Simulation summary

Formula  Space group  experimental value  Functional  Remark  V/N [Å^3/atom]
orthorhombic TiTaGe₂Si₂  F222  -  PET-OMAD-S (machine-learned potential)  -  15
hexagonal manganese monotelluride  P6₃/mmc  MnTe (Fm-3m): volume 26.73 Å³/atom (diffraction)  DFT-PBEsol  -  21
orthorhombic NbHfP  Pnma  -  SevenNet-l3i5 (machine-learned potential)  -  17
Nb6PtPd  P4/mmm  -  PET-OMAD-S (machine-learned potential)  -  17
PI3  P63  -  DFT (LDA)  -  34
orthorhombic Mn₂AlO₄  Imma  -  CHGNet 0.3.0 (machine-learned potential)  -  11
orthorhombic HCrO₂  Pmn2₁  volume 7.82 Å³/atom (diffraction)  DFT (LDA)  not the ground state  7
Pb3HfF10  Pmmm  -  DFT-PBE  -  14